Computed values

MACE-MPA-0 (machine-learned potential) gives CoPt4Ni [P4/mmm] a lowest zone-center optical phonon frequency (negative if imaginary) of 63.86 cm^-1.
DFT-LDA gives GeBiF5 [No. 15] (remark: doubtful: it includes the strain energy of another functional's geometry) a heat of formation of -2.4 eV/atom.
hybrid DFT (HSE06) predicts that FrKBr2 [No. 166] (remark: without LO-TO splitting) has a highest optical phonon frequency at Γ of 107 cm^-1.
hybrid DFT (HSE06) gives Ba3Sc2Cu2O5Se2 [No. 139] a computed lowest direct band-gap energy E_dir of 2.873 eV. As measured, it has a band gap of 3.09 eV (powder, diffuse reflectance).